Simulation summary

When Gd₁₂Fe₂In₃ (I4/mmm) is calculated with PBE+U, the atomic volume is 29 Å3/atom.

When cubic CaVO₃ (external pressure of 2.5 GPa) is calculated with SevenNet-l3i5 (machine-learned potential), the atomic volume is 11 Å3/atom.

We ran PBEsol on ordered Ta₀.₅Nb₀.₅N (P6̄) and found that its atomic volume is 11 Å3/atom.

Measurements on AuI (P42/ncm) find a volume of 32.48 Å³/atom (diffraction). We ran MACE-MPA-0+D3(BJ) (machine-learned potential) on gold(I) iodide (P4₂/ncm) and found that its atomic volume is 32 Å3/atom.

When ScSbTe₃ (Immm) is calculated with SevenNet-l3i5 (machine-learned potential), the atomic volume is 31 Å3/atom.

We ran non-SCC DFTB (tight binding) on Si₅C₃ (P4̄3m) ((001) biaxial strain, ε = -3%) and found that its atomic volume is 14 Å3/atom.

As measured, unstrained BaTiO3 (R3m) has a volume of 12.84 Å³/atom (diffraction). When rhombohedral BTO (uniaxial [0001] strain of -1.5%) is calculated with rigid-ion Morse (force field) (remark: doubtful), the atomic volume is 13 Å3/atom.

In the lab, SrPb3 (P4/mmm) shows a volume of 30.84 Å³/atom (diffraction). We ran SevenNet-0 (machine-learned potential) on SrPb₃ (Pm3̄m) and found that its atomic volume is 32 Å3/atom.

Experimentally, Na2Se (Fm-3m) has a volume of 26.31 Å³/atom (diffraction). We ran LDA on antifluorite sodium selenide and found that its atomic volume is 25 Å3/atom.

We ran PBEsol on SrScC4 (C2/m) and found that its atomic volume is 14 Å3/atom.

In experiments on Ge (Fd-3m), the volume is 22.63 Å³/atom (diffraction). We ran PBE on germanium and found that its atomic volume is 24 Å3/atom.

We ran PBEsol on Sc₂FeBiO₆ (R3) and found that its atomic volume is 12 Å3/atom.